DFT results

Sr2ZnTeO6 in C2/m, (001) biaxial strain, ε = +0.75%; PBEsol; energy relative to the unstrained cell: 0.926 meV/atom; mean in-plane stress, positive in tension: 1.805 GPa
Ag2PtF6 in P-3m1; r2SCAN; energy of formation: -1.43 eV/atom
AgGaSSe, 2D slab, constrained to the InGaSSe lattice; LDA; mean distance to the nearest neighbour: 2.412 Å; height between the outermost atoms: 4.624 Å; mean distance from the Ag site to its 4 nearest neighbours: 2.447 Å
spinel CdCr2Se4 in Fd-3m, +2% uniaxial strain along [111]; HSE06; calculated band gap: 1.10 eV; vs measured: unstrained CdCr2Se4 (Fd-3m): band gap 1.16 eV (20 K)
arsenopyrite (FeAsS); PBEsol (remark: doubtful); hole mass (harmonic mean over directions): 0.926 m_e
BaPd2CSe in P4mm; LDA; energy of formation: -0.25 eV/atom
CuPt-ordered InAlP2 in R3m, +2.25% uniaxial strain along [11-20]; HSE06@PBE; calculated smallest direct gap: 2.029 eV; vs measured: In0.5Al0.5P (zincblende random alloy, F-43m): smallest direct gap 2.6 eV (film, low-temperature optical absorption)
AlNi2Cu2 in R-3m; revPBE; density of states within about 0.2 eV of the Fermi level: 0.693 states/eV per atom
rock-salt InN in Fm-3m, on the lattice of ScN; MACE-MPA-0 (machine-learned potential) (remark: without LO-TO splitting); top optical phonon: 348 cm-1; vs measured: InN (F-43m): highest zone-centre phonon 457 cm⁻¹ (film, Raman scattering)
delta-NbN; r2SCAN; volume: 10.7 Å³/atom; vs measured: volume 10.52 Å³/atom (diffraction)
w-BN; GW (G0W0@PBE); calculated band gap: 6.87 eV; vs measured: BN (phase not stated): band gap 6.4 eV (300 K, indirect)
CsCl-type NiAl, uniaxial strain ε = -1% along [111]; PET-OMAD-S (machine-learned potential) (remark: without LO-TO splitting); top optical phonon: 313 cm-1
MnZn in Pm-3m; r2SCAN; density of states within about 0.2 eV of the Fermi level: 0.483 states/eV per atom; mean Fermi velocity: 6.245 10⁵ m/s; spin polarisation near the Fermi level: -42.32 %; largest spin moment on one atom: 3.867 μB; vs measured: Mn0.50Zn0.50 (alloy, β1, CsCl type, Pm-3m): ordered moment 3.4 μB (for Mn, canted, total Mn moment, neutron diffraction)
ordered MoS1.5Se0.5 in P3m1; PET-OMat-S (machine-learned potential) (remark: doubtful: it includes the strain energy of another functional's geometry); energy of formation: -0.81 eV/atom
ordered W0.25Mo0.75Te2 in Imm2, uniaxial strain ε = -1.5% along [100]; rev-vdW-DF2; energy relative to the unstrained cell: 2.271 meV/atom; uniaxial stress, positive in tension: -1.910 GPa
ordered Sn0.5Ge0.5 in P6_3/mmc; LAK; density of states within about 0.2 eV of the Fermi level: 0.501 states/eV per atom; mean Fermi velocity: 11.10 10⁵ m/s